HSE gives rhombohedral CsO3Cl (space group R3m) (constrained to the RbO3Cl lattice) a calculated smallest direct gap of 6.827 eV.
PBE0 gives tetragonal AlSc3N4 (space group P4/mmm) a calculated smallest direct gap of 1.839 eV.
TPSS gives a nanosheet of MoO3 (isotropic in-plane strain of +1.6%) a calculated smallest direct gap of 3.091 eV.
GGA-PBEsol predicts that Ge4HfSnO8 (space group P2/m) has a calculated smallest direct gap of 1.564 eV.
GGA-PBE gives rhombohedral ZnScInO4 (space group R3m) a calculated smallest direct gap of 1.846 eV.
GGA-PBEsol predicts that a nanosheet of SrSbSe2Cl has a calculated smallest direct gap of 0.392 eV.
HSE gives monoclinic ScYSi2O7 (space group C2) (+5.4% shear, axes [010] and [100]) a calculated smallest direct gap of 6.814 eV.
GW (G0W0@PBE) gives cubic SnGeO4 (space group F-43m) a calculated smallest direct gap of 4.387 eV.
r²SCAN predicts that Ga5AlN6 (space group P3m1) (-1.2% biaxial strain in the (10-10) plane) has a calculated smallest direct gap of 2.697 eV.
HSE predicts that tetragonal Ca2H2ClBr (space group P4mm) (biaxial ε∥ = -3%, (001) plane) has a calculated smallest direct gap of 5.095 eV.
HSEsol predicts that monoclinic MoWS2Se2 (space group Pm) has a calculated smallest direct gap of 1.685 eV. As measured, MoWS2Se2 (alloy, P63/mmc) has an optical gap of 1.74 eV (nanostructure, UV-Vis absorbance).
r2SCAN+D3(BJ) predicts that α-SnO (biaxial ε∥ = +2.4%, (001) plane) has a calculated smallest direct gap of 2.223 eV. Measurements on unstrained SnO (P4/nmm) find a smallest direct gap of 2.27 eV.
r²SCAN predicts that PbGeSiN4 (space group Pm) (on the lattice of SnGeSiN4) has a calculated smallest direct gap of 0.834 eV.
LAK gives monoclinic Al3In2Sc2N7 (space group Cm) a calculated smallest direct gap of 3.374 eV.
HSE gives hexagonal InP (space group P63mc) (constrained to the InAs lattice) a calculated smallest direct gap of 0.742 eV. When InP (P63mc) is measured, the band gap is 1.42 eV (nanostructure, 300 K, photoluminescence).
LDA gives monoclinic SnGeSb4S8 (space group Cm) a calculated smallest direct gap of 0.510 eV.
LDA predicts that LiGaO2 (space group Pna21) has a calculated smallest direct gap of 3.187 eV. In the lab, it shows a band gap of 5.6 eV (orthorhombic).
PBEsol+D3(BJ) gives Zn2SSe (space group P3m1) (+4.5% uniaxial strain along [11-20]) a calculated smallest direct gap of 1.676 eV.
B3LYP predicts that cubic SnSiO4 (space group F-43m) (external pressure of 1.5 GPa) has a calculated smallest direct gap of 5.221 eV.
B3LYP predicts that rhombohedral Ga5P4As (space group R3m) has a calculated smallest direct gap of 2.208 eV. In the lab, GaP0.8As0.2 (alloy, F-43m) shows a smallest direct gap of 2.44 eV (polycrystal, 1e+17 carriers per cm³, 300 K, electroreflectance).
B3PW91 gives tetragonal PbSiS4 (space group I-4) (external pressure of 6 GPa) (remark: doubtful: the step to a band edge, which was taken from another method's bands, may not hold here) a calculated smallest direct gap of 1.563 eV.
HSE03 gives cubic TiHfPb2O6 (space group Fm-3m) (+2.4% uniaxial strain parallel to [110]) a calculated smallest direct gap of 3.233 eV.
GW (G0W0@PBE) gives orthorhombic SnHfO4 (space group Cmmm) (biaxial ε∥ = +1%, (001) plane) a calculated smallest direct gap of 3.822 eV.
GGA-PBE gives rhombohedral Al3InO6 (space group R3) (constrained to the GaAl3O6 lattice) a calculated smallest direct gap of 4.076 eV.